formula	symmetry	case	theory	remark	result	measured
monoclinic Cd3ClI2Sb	Pm	-	r2SCAN meta-GGA	-	lowest optical phonon frequency at Γ (imaginary shown as negative) 23.18 1/cm	-
Y6Mg2AlIn3	I4mm	-	r2SCAN-L	-	D(E) averaged from about 0.4 eV below to about 0.4 eV above EF 0.652 states/eV per atom	-
orthorhombic HfO8Zr3	C222	-	HSE06+BSE	-	Eb (lowest direct exciton) 0.570 eV; index of refraction at 589 nm (excitons included) 2.056	-
trigonal GeI6SbTl	P312	-	DFT (PBEsol)	-	lowest optical phonon frequency at Γ (imaginary shown as negative) 13.94 1/cm; average high-frequency dielectric constant 7.135; n_avg (long-wavelength limit, mean over directions) 2.671	-
orthorhombic Cd2HgMgS4	Pmm2	-	MACE-MPA-0 (machine-learned potential)	-	formation energy per atom -0.71 eV per atom	-
monoclinic Cs4Cu4SeTe3	Cm	under uniaxial strain of -4.5% in the [100] direction	DFT (PBEsol)	-	volume 38.4 Å³/atom	-
LaYCN2O2	P3m1	at 15 GPa	DFT-LDA	-	volume 13.2 Å³/atom	-
rhombohedral AuLaSi2	R-3m	same cell size and shape as LaRhSi2	HSE06 hybrid DFT	-	calculated band gap 0.00 eV	-
orthorhombic Cd3PbSe3Te	Pmm2	-	optPBE-vdW	-	volume 34.3 Å³/atom	-
orthorhombic BeFH	I212121	(100)-plane biaxial strain: -1%	rVV10	-	volume 10.1 Å³/atom	-
rhombohedral Cl6Rb3Y	R-3	-	DFT-LDA	doubtful	hole effective mass (harmonic mean over directions) 4.610 m_0	-
rhombohedral CdHgS2	R3m	pressure: 3 GPa	DFT (PBEsol)	doubtful: the gap is so narrow that the bands may be crossed or inverted	calculated band gap 0.11 eV	-
tetragonal AgAu2Mg2Ti2Zn	P-4m2	-	r2SCAN meta-GGA	-	mass density 8.794 g/cm3; avg. NN distance rNN 2.780 angstrom; a 4.562 angstrom; lattice constant c 6.456 angstrom; mean distance between the titanium site and the 8 closest atoms 2.794 angstrom	-
MoW3	Immm	-2% biaxial strain in the (010) plane	HSEsol	-	volume 15.1 Å³/atom	-
cubic Ge3P4	Fd-3m	-	WC	-	volume 19.7 Å³/atom	-
hexagonal CCsFO3Sn	P-6m2	-	SevenNet-0 (machine-learned potential)	-	formation energy per atom -1.76 eV per atom	-
Nb3Mo	Fm-3m	-	r2SCAN meta-GGA	-	λep 0.838; mean free path of electrons at 300 K 4.925 nm	Nb3Mo (alloy, Im-3m): electron–phonon coupling constant = 0.573 (by McMillan's formula, McMillan formula)
rhombohedral Ca2GeI6	R-3m	same cell size and shape as Sr2GeI6	r2SCAN+D3(BJ)	-	avg. NN distance rNN 3.133 angstrom; mean distance between the calcium site and the 6 closest atoms 3.156 angstrom	-
rhombohedral GeInSbTe4	R3m	-	rVV10	without LO-TO splitting	highest-frequency Γ mode without LO–TO splitting 157 1/cm	-
hexagonal Br2HSc	P63/mmc	-	HSE06+D3(BJ)	-	calculated band gap 3.49 eV	-
ScTi2N3	P-3m1	on the lattice of ScHf2N3	HSE06 hybrid DFT	-	D(E) averaged from about 0.2 eV below to about 0.2 eV above EF 0.267 states/eV per atom	-
orthorhombic Ni2Si2Ta	Fmmm	-	WC	-	D(E) averaged from about 0.4 eV below to about 0.4 eV above EF 0.523 states/eV per atom	-
hexagonal Hf2InN	P63/mmc	-	OFR2	-	formation energy per atom -1.19 eV per atom	-
tetragonal P3Y2Zr	I4/mmm	(001)-plane biaxial strain: +1%	DFT (PBEsol)	without LO-TO splitting	highest-frequency Γ mode without LO–TO splitting 341 1/cm	-